Computed values

Cs2Hg6S7 (cesium mercury sulfide) (No. 102) by AM05 -> volume 27.7 A^3/atom; vs observed: volume 27.62 Å³/atom (215 K, diffraction)
pyrochlore Yb2Ti2O7 by r2SCAN+D3 -> spin magnetic moment of Yb 0.90 μ_B; vs observed: ordered moment 0.87 μB (for Yb, neutron powder diffraction)
Fe-Ga compound FeGa3 (No. 136), geometry optimized with r2SCAN by CAM-B3LYP -> theoretical minimum direct band gap 3.88 eV
TlAsSe2 (No. 14) by SCAN -> formation enthalpy -0.26 eV per atom
Pb5S2I6 (No. 12), r2SCAN+rVV10 optimized structure by r2SCAN0 -> theoretical minimum direct band gap 3.34 eV; vs observed: optical gap 2.0 eV (approximate value, reflection spectra)
ferroelectric NaNO2 by r2SCAN+rVV10 -> G_iso 13.2 GPa, aggregate Young's modulus 34.9 GPa, orientation-averaged Poisson's ratio 0.326, C11 41.3 GPa, C12 29.0 GPa, C13 11.6 GPa
alpha-Mg by LAK -> C33 76.4 GPa, C44 25.1 GPa, C66 23.3 GPa; vs observed: C33 61.5 GPa (single crystal), C44 16.67 GPa (hexagonal close-packed, single crystal, shear modulus in the glide system, 1/s44), C66 16.9 GPa (hexagonal, single crystal, 298 K)
B1 RbF by revPBE -> formation enthalpy -2.56 eV per atom; vs observed: formation enthalpy -549 kJ/mol, or -2.85 eV/atom (298 K)
Ce3Pd3Bi4 (I-43d) by r2SCAN+rVV10 -> a 10.039 Å; vs observed: a = 10.052 Å (X-ray diffraction)
kagome CsTi3Bi5 by PBE, Reuss's bound, as under hydrostatic pressure -> K_0 15 GPa
h-LuMnO3 (No. 185) by vdW-DF-cx -> K_0 172 GPa
CsYTe3O8 (No. 148), geometry optimized with r2SCAN by G0W0@r2SCAN, plus r2SCAN's shift by spin-orbit coupling -> theoretical minimum direct band gap 5.36 eV
calcite CaCO3 by PBE -> G_iso 31.7 GPa, aggregate Young's modulus 83.1 GPa, orientation-averaged Poisson's ratio 0.312, C11 144 GPa, C12 56.8 GPa, C13 51.6 GPa; vs observed: shear modulus 32 GPa (calcite, 298 K, polycrystalline average), Young's modulus 88.3 GPa (polycrystal, 298 K, pressed powder compact, extrapolated to zero porosity, four-point beam flexure), Poisson's ratio 0.317 (calcite), C11 144 GPa (calcite), C12 57.1 GPa (calcite, single crystal, 298 K), C13 51.1 GPa (calcite)
CdSiP2 chalcopyrite by HSE06 (remark: without LO-TO splitting) -> highest optical phonon frequency at Γ 489 cm⁻¹
hexagonal perovskite Ba5Nb4O15 by LDA -> volume 13.7 A^3/atom; vs observed: volume 14.28 Å³/atom (298 K, diffraction)
NiO (nickel oxide) (No. 225) by r2SCAN+D4 -> volume 8.9 A^3/atom; vs observed: volume 9.11 Å³/atom (diffraction)
CaMg2Bi2 (P-3m1) by optB88-vdW -> volume 30.1 A^3/atom; vs observed: volume 29.76 Å³/atom (diffraction)
InF3 (R-3c) by optB86b-vdW -> a 5.198 Å, lattice parameter c 14.765 Å; vs observed: a = 5.419, c = 14.43 Å (VF3 type)
BaSnS2 (barium tin sulfide) (No. 14) by HSEsol -> theoretical band gap 2.19 eV; vs observed: band gap 2.4 eV (monoclinic)
SbSBr (Pnma), on the r2SCAN+rVV10 structure by HSE06 with spin-orbit coupling -> theoretical minimum direct band gap 2.47 eV; vs observed: optical gap 2.22 eV (optical absorption)
rock-salt LaP (No. 225) by r2SCAN -> E_coh 5.49 eV per atom; vs observed: cohesive energy 5.441 eV per atom (heats of formation)
rock-salt LiCl (Fm-3m) by LAK -> a 5.139 Å; vs observed: a = 5.13 Å (rock-salt (B1), 298 K)
sphalerite-type CdSe by HSE06+D3 -> theoretical minimum direct band gap 1.58 eV; vs observed: band gap 1.7 eV (sphalerite, 300 K, direct)
rock-salt VO (Fm-3m) by PBE -> formation enthalpy -1.67 eV per atom; vs observed: formation enthalpy -431.8 kJ/mol (face-centred cubic, 298 K)
NaB15 (Imma) by r2SCAN -> E_coh 5.93 eV per atom
rock-salt NaBr by r2SCAN0 -> theoretical minimum direct band gap 6.57 eV; vs observed: band gap 7.5 eV (rock-salt, approximate)
Fe3Al2Si3O12 (No. 230) by PBEsol (remark: in its own antiferromagnetic order) -> total magnetic moment per atom 0.00 μ_B/atom
Ba4Ru3O10 (barium ruthenium oxide) (No. 64) by AM05 -> spin magnetic moment of Ru 0.57 μ_B; vs observed: ordered moment 1 μB (for Ru, roughly, the largest, on the Ru at the trimers' ends)
Cs-I by vdW-DF-cx -> total magnetic moment per atom 0.17 μ_B/atom
AlOCl (No. 59) by r2SCAN -> volume 15.4 A^3/atom; vs observed: volume 16.71 Å³/atom (diffraction)
frankdicksonite (BaF2) by LDA -> K_0 72 GPa; vs observed: bulk modulus 56.4 GPa (300 K)
Ag2WO4 (Pnn2) by r2SCAN -> theoretical minimum direct band gap 1.98 eV; vs observed: optical gap 3.22 eV (at an unstated temperature, on a commercial sample)